formula, symmetry, case, method, remark, result, lab value
MgCd2Zn3O6, Pm, "neutral Cd vacancy (site 2 of 2), 24-atom cell", DFT-HSE06, -, calculated widest band gap in the vicinity of the Fermi level 0.825 eV; calculated E_gap (HOMO-LUMO) 0.596 eV; cell spin magnetic moment 2 μB; highest spin moment of any atom 0.700 μB, -
Cu1 Ga1 Mn1, "P6_3/mmc, No. 194", "Au_Cu, site fraction 1/12", BEEF-vdW, doubtful: it includes the strain energy of another functional's geometry, energy of substitution 0.22 eV, -
1T''-VTe2, -, "two-dimensional (2D) nanosheet, layer number N = 1", PET-OMat-S (machine-learned potential), doubtful: it includes the strain energy of another functional's geometry, E_f -0.32 eV atom⁻¹, -
V3Cr4, R3m, "(11-20) surface, 6.1 Å film", DFT-HSE06, -, calculated band gap Eg 0.00 eV, -
epsilon1-Cu3Ge, -, -, DFT-r2SCAN, -, lattice parameter a 4.171 angstrom; b 5.243 angstrom; lattice constant c 4.530 angstrom; crystallographic density Dx 8.825 g/cm³; mean NN distance 2.567 angstrom; mean bond length at the Ge site for 12-fold coordination 2.598 angstrom, a = 4.2 Å (on the paper's own axes)
1T-PdSe2, P-3m1, -, DFT (LDA), -, electronic density of states near the Fermi level (within about 0.2 eV) 0.421 states/eV per atom; ⟨vF⟩ 5.112 10⁵ m/s, -
B1 Mn1, "Cmcm, No. 63", "Lu_Mn, 25% Lu-doped", r2SCAN+rVV10, -, electronic density of states near the Fermi level (within about 0.4 eV) 0.436 states/eV per atom; spin polarization near EF -12.98 %; cell spin magnetic moment 7.797 μB; highest spin moment of any atom 3.009 μB, -
K2 Ni1 O2, "I4/mmm, No. 139", "(110)-oriented surface, thickness t = 11.1 Å", DFT-r2SCAN, -, electron affinity (EA) 2.53 eV, -